First-principles data

crystal  space group  case  functional  remark  result  expt.
Mn3Co2Ni7  P2/m  -  r2SCAN  -  volume 11.3 Å³ per atom  -
(11-20) NbTaLi2O6 surface  R-3, No. 148  7.7 Å film  PBEsol  -  surface energy 1.24 J/m²  -
(11-20) ordered Cd0.5Zn0.5Te surface  P3m1, No. 156  6.8 Å film  HSEsol  -  calculated smallest direct gap 2.635 eV  -
(11-20) AlGaInSb3 surface  P3m1, No. 156  8.9 Å film  LDA  -  ionization potential 4.75 eV  -
(100) VTi5N6 surface  C2/m, No. 12  6.3 Å film  LDA  -  surface energy 1.61 J/m²  -
MoNbC2  P-3m1, No. 164  neutral native C interstitial (C_i), 36-atom cell, from the pure elements  rev-vdW-DF2  doubtful: it includes the strain energy of another functional's geometry  formation energy 1.84 eV  -
NiFe2Ru  P4/mmm, No. 123  -  PBEsol  -  volume 11.6 Å³ per atom  -
galena (PbS)  Fm-3m, No. 225  neutral missing S atom (v_S), 32-atom cell  PBE  -  mean outward shift of the defect site's first shell of neighbours -0.056 Å; largest shift of a host atom 0.056 Å  -
ZrN  P63/mmc, No. 194  -  PBEsol  -  volume 11.8 Å³ per atom  ZrN (Fm-3m): volume 11.99 Å³/atom (diffraction)
ordered ThSi0.5Ge0.5  Pmc21, No. 26  -  r2SCAN  -  density of states within about 0.2 eV of the Fermi level 0.462 states/eV per atom  -
Mo5Nb  Cmmm, No. 65  -  PET-MAD-S 1.6 (machine-learned potential)  -  volume 16.1 Å³ per atom  -
Fe2As  P-62m, No. 189  -  revPBE  doubtful: it includes the strain energy of another functional's geometry  formation energy -0.02 eV per atom  -
Si8C7Ge  Pm  -  PBE  -  density of states within about 0.4 eV of the Fermi level 0.083 states/eV per atom  -
InAl3GaSb5  Pm  -  PBEsol  -  density 4.810 g/cm³; mean distance to the nearest neighbour 2.673 Å; mean distance from Ga to its 4 nearest neighbours 2.672 Å; mean distance from Al to its 4 nearest neighbours 2.681 Å  -
FeNbO4  Cmmm  under +2% of biaxial strain in the (001) plane ({001} on the underlying tetragonal axes)  PBEsol  not the ground state; doubtful  density of states within about 0.4 eV of the Fermi level 0.250 states/eV per atom; spin polarisation near the Fermi level -17.84 %  -
ZrTaIr2Si2  Pmn21  -  LDA  doubtful: it includes the strain energy of another functional's geometry  formation energy -1.02 eV per atom  -